We ran MACE-MPA-0+D3(BJ) (machine-learned potential) on cubic double perovskite Ba₂BiSbO₆ and found that its longitudinal acoustic velocity (polycrystalline average) is 5.377 km s⁻¹, its transverse wave speed cT in a polycrystalline solid is 2.853 km s⁻¹ and its θD^el is 375.8 K.
We ran PBE on Ta₄C₃N [Pm3̄m] and found that its longitudinal acoustic velocity (polycrystalline average) is 6.458 km s⁻¹, its transverse wave speed cT in a polycrystalline solid is 3.776 km s⁻¹ and its θD^el is 558.5 K.
When YPb₃ [Pm3̄m] is calculated with MACE-MPA-0 (machine-learned potential), the longitudinal acoustic velocity (polycrystalline average) is 2.530 km s⁻¹, the transverse wave speed cT in a polycrystalline solid is 1.109 km s⁻¹ and the θD^el is 121.1 K.
We ran PET-OMat-S (machine-learned potential) on PdRu₃ [Pm3̄m] and found that its longitudinal acoustic velocity (polycrystalline average) is 6.245 km s⁻¹, its transverse wave speed cT in a polycrystalline solid is 3.586 km s⁻¹ and its θD^el is 491.2 K.
When CuGaSi [F-43m] is calculated with PET-OMat-S (machine-learned potential), the longitudinal acoustic velocity (polycrystalline average) is 4.280 km s⁻¹, the transverse wave speed cT in a polycrystalline solid is 1.520 km s⁻¹ and the θD^el is 203.2 K.
We ran GFN1-xTB (tight binding) on Cu [Fm-3m] and found that its longitudinal acoustic velocity (polycrystalline average) is 3.583 km s⁻¹, its transverse wave speed cT in a polycrystalline solid is 1.572 km s⁻¹ and its θD^el is 219.4 K. In the lab, it shows a longitudinal speed of sound of 4760 m/s (fcc), a transverse speed of sound of 2.325 km/s (polycrystal, 295 K) and a Debye temperature of 315 K (fcc, 298 K).
We ran PBEsol on AlN (aluminium nitride) [Fm3̄m] and found that its longitudinal acoustic velocity (polycrystalline average) is 11.75 km s⁻¹, its transverse wave speed cT in a polycrystalline solid is 7.452 km s⁻¹ and its θD^el is 1206 K. In the lab, AlN (wurtzite, P63mc) shows a longitudinal speed of sound of 10127 m/s, a transverse speed of sound of 6333 m/s, or 6.333 km/s and a Debye temperature of 962 K (for T < 300 K).
We ran PET-OMat-S (machine-learned potential) on CdCuSb [F-43m] and found that its longitudinal acoustic velocity (polycrystalline average) is 3.708 km s⁻¹, its transverse wave speed cT in a polycrystalline solid is 1.852 km s⁻¹ and its θD^el is 222.3 K.
We ran PET-MAD-S 1.6 (machine-learned potential) on cubic thallium monoiodide and found that its longitudinal acoustic velocity (polycrystalline average) is 2.030 km s⁻¹, its transverse wave speed cT in a polycrystalline solid is 1.109 km s⁻¹ and its θD^el is 109.0 K. In experiments on TlI (Cmcm), the Debye temperature is 103 K (polycrystal, calorimetric, specific heat at 1.7-20 K).
We ran rVV10 on rock-salt indium mononitride and found that its longitudinal acoustic velocity (polycrystalline average) is 5.819 km s⁻¹, its transverse wave speed cT in a polycrystalline solid is 3.374 km s⁻¹ and its θD^el is 470.9 K. In experiments on InN (wurtzite, P63mc), the Debye temperature is 660 K (calorimetric, calorimetry).
When B2 PdIn is calculated with SevenNet-0 (machine-learned potential), the longitudinal acoustic velocity (polycrystalline average) is 3.600 km s⁻¹, the transverse wave speed cT in a polycrystalline solid is 1.022 km s⁻¹ and the θD^el is 132.1 K.
We ran PET-OMAD-S (machine-learned potential) on Cu3GaN [Pm-3m] and found that its longitudinal acoustic velocity (polycrystalline average) is 4.659 km s⁻¹, its transverse wave speed cT in a polycrystalline solid is 1.885 km s⁻¹ and its θD^el is 277.4 K.
We ran PET-MAD-S 1.6 (machine-learned potential) on LaPd3Se4 [Pm-3n] and found that its longitudinal acoustic velocity (polycrystalline average) is 4.305 km s⁻¹, its transverse wave speed cT in a polycrystalline solid is 1.990 km s⁻¹ and its θD^el is 238.1 K.
When cubic antiperovskite Ca₃NP is calculated with MACE-MPA-0 (machine-learned potential), the longitudinal acoustic velocity (polycrystalline average) is 7.191 km s⁻¹, the transverse wave speed cT in a polycrystalline solid is 4.315 km s⁻¹ and the θD^el is 512.6 K.
We ran r2SCAN on SiSn [Fm-3m] and found that its longitudinal acoustic velocity (polycrystalline average) is 4.485 km s⁻¹, its transverse wave speed cT in a polycrystalline solid is 2.257 km s⁻¹ and its θD^el is 268.3 K.
When rock-salt lanthanum monobismuthide is calculated with MACE-MPA-0 (machine-learned potential), the longitudinal acoustic velocity (polycrystalline average) is 3.413 km s⁻¹, the transverse wave speed cT in a polycrystalline solid is 2.009 km s⁻¹ and the θD^el is 198.6 K. Measurements on it find a Debye temperature of 179 K (NaCl type, calorimetric, extrapolated to 0 K).
When Hf₃InN₄ [Pm3̄m] is calculated with PET-OMat-S (machine-learned potential), the longitudinal acoustic velocity (polycrystalline average) is 5.558 km s⁻¹, the transverse wave speed cT in a polycrystalline solid is 3.084 km s⁻¹ and the θD^el is 445.8 K.
We ran PET-OMat-S (machine-learned potential) on cubic tin(IV) oxide [Pa3̄] and found that its longitudinal acoustic velocity (polycrystalline average) is 6.636 km s⁻¹, its transverse wave speed cT in a polycrystalline solid is 3.677 km s⁻¹ and its θD^el is 539.5 K. Measurements on SnO2 (P42/mnm) find a longitudinal speed of sound of 7.05 km/s. Measurements on SnO2 (rutile, P42/mnm) find a transverse speed of sound of 3.84 km/s and a Debye temperature of 563 K.
When rock-salt scandium(III) nitride [Fm3̄m] is calculated with MACE-MPA-0 (machine-learned potential), the longitudinal acoustic velocity (polycrystalline average) is 9.839 km s⁻¹, the transverse wave speed cT in a polycrystalline solid is 6.218 km s⁻¹ and the θD^el is 901.9 K. Experiment gives ScN (Fm-3m) a Debye temperature of 721 K.
When rock-salt rubidium fluoride is calculated with r2SCAN, the longitudinal acoustic velocity (polycrystalline average) is 3.588 km s⁻¹, the transverse wave speed cT in a polycrystalline solid is 1.878 km s⁻¹ and the θD^el is 222.8 K. When RbF (Fm-3m) is measured, the longitudinal speed of sound is 3.42 km/s (rock salt, polycrystal), the transverse speed of sound is 1.82 km/s (rock salt, polycrystal) and the Debye temperature is 216 K (NaCl structure, 298 K, from Debye-Waller factors, X-ray/neutron diffraction or Mossbauer).
When diamond cubic Si [Fd-3m] (at 3 GPa) is calculated with CHGNet 0.3.0 (machine-learned potential), the longitudinal acoustic velocity (polycrystalline average) is 9.194 km s⁻¹, the transverse wave speed cT in a polycrystalline solid is 4.848 km s⁻¹ and the θD^el is 595.9 K. Experiment gives Si (Fd-3m) at ambient pressure a longitudinal speed of sound of 8.95 km/s (298 K, isotropic average from elastic moduli), a transverse speed of sound of 5.4 km/s and a Debye temperature of 640 K.
When half-Heusler MgAuSn is calculated with PET-OMat-S (machine-learned potential), the longitudinal acoustic velocity (polycrystalline average) is 3.052 km s⁻¹, the transverse wave speed cT in a polycrystalline solid is 1.111 km s⁻¹ and the θD^el is 131.9 K.
When KSnF₃ (potassium trifluorostannate(II)) [Pm3̄m] is calculated with PET-OMat-S (machine-learned potential), the longitudinal acoustic velocity (polycrystalline average) is 4.271 km s⁻¹, the transverse wave speed cT in a polycrystalline solid is 2.053 km s⁻¹ and the θD^el is 248.5 K.
When Ga₆P₄SbAs [Cm] is calculated with PBEsol, the longitudinal acoustic velocity (polycrystalline average) is 5.404 km s⁻¹, the transverse wave speed cT in a polycrystalline solid is 3.150 km s⁻¹ and the θD^el is 372.7 K.